DFT results

When Nb₂AlC (space group R3̄m, #166) is calculated with HSE06 hybrid DFT, the volume is 14.7 Å³/atom. When CuInBr₄ (space group I4̄, #82) is calculated with r2SCAN meta-GGA, the volume is 31.7 Å³/atom. When SnZn₄Se₂Te₃ (space group R3m, #160) is calculated with PET-OMAD-S (machine-learned potential), the volume is 24.9 Å³/atom. We ran r2SCAN meta-GGA on Nb₂CoIr₃ (space group C2/m, #12) (remark: doubtful) and found that its volume is 15.2 Å³/atom. We ran DFT (PBEsol) on HfAu₃ (space group R3̄m, #166) and found that its volume is 18.0 Å³/atom. When Y₂Ir₂Ag (space group Immm, #71) is calculated with r2SCAN meta-GGA, the volume is 20.7 Å³/atom. When InB₃N₄ (space group P4̄3m, #215) is calculated with SCAN, the volume is 8.0 Å³/atom. When Sb₂Te₃ (space group C2/m, #12) is calculated with vdW-DF2, the volume is 38.7 Å³/atom. In experiments on Sb2Te3 (R-3m), the volume is 31.24 Å³/atom (diffraction). We ran DFT (PBEsol) on InAlPAs (space group R3m, #160) and found that its volume is 24.1 Å³/atom. We ran r2SCAN+D3(BJ) on As₂Se₃ (space group P3̄m1, #164) (at 2 GPa) and found that its volume is 22.2 Å³/atom. Experimentally, As2Se3 (P21/c) at ambient pressure has a volume of 25.62 Å³/atom (diffraction). We ran r2SCAN meta-GGA on rock-salt CdS (space group Fm-3m) (+3% biaxial strain in the (111) plane) and found that its volume is 21.0 Å³/atom. As measured, unstrained CdS (F-43m) has a volume of 24.81 Å³/atom (diffraction). When B2 NiMn (space group Pm-3m) (+1.5% uniaxial strain along [111]) is calculated with r2SCAN+rVV10, the volume is 12.5 Å³/atom. When unstrained NiMn (Pm-3m) is measured, the volume is 13.23 Å³/atom (diffraction). When ilmenite NiTiO3 (space group R-3) (+1.5% uniaxial strain along [1-100]) is calculated with r2SCAN+rVV10 (remark: not the ground state), the volume is 10.0 Å³/atom. Experimentally, unstrained NiTiO3 (R-3) has a volume of 10.11 Å³/atom (diffraction). We ran DFT-LDA on HfRhNiCu (space group Pmmm) (+1.6% biaxial strain in the (001) plane) and found that its volume is 13.4 Å³/atom. We ran r2SCAN meta-GGA on Ti₂PdCoZn₂In₂ (space group P4̄m2, #115) and found that its volume is 15.5 Å³/atom. When ScZrCo₂ (space group Cmmm, #65) is calculated with r2SCAN meta-GGA, the volume is 16.1 Å³/atom. We ran DFT (PBEsol) on Na₂YAgI₂Br₄ (space group P1, #1) and found that its volume is 32.6 Å³/atom. We ran PET-OMAD-S (machine-learned potential) on Zn2CdHgS3Se (space group Pm) (+1.2% biaxial strain in the (001) plane) and found that its volume is 23.0 Å³/atom. When hcp Au (space group P6₃/mmc, #194) is calculated with HSEsol, the volume is 17.0 Å³/atom. Experiment gives Au (P63/mmc) a volume of 17.77 Å³/atom (diffraction). We ran rVV10 on HgSe (space group C2/m, #12) and found that its volume is 26.3 Å³/atom. Experiment gives HgSe (F-43m) a volume of 28.15 Å³/atom (diffraction). We ran PET-MAD-S 1.6 (machine-learned potential) on KNaMg₂Bi₂ (space group P4mm, #99) and found that its volume is 31.3 Å³/atom. We ran TPSS on TaNbPd2 (space group P4/mmm) and found that its volume is 16.1 Å³/atom. We ran PBEsol+D3 on AlBN₂ (space group P3m1, #156) (at 6 GPa) and found that its volume is 8.0 Å³/atom. When MgAu₄Sn (space group F4̄3m, #216) is calculated with HISS+SOC, the volume is 19.6 Å³/atom.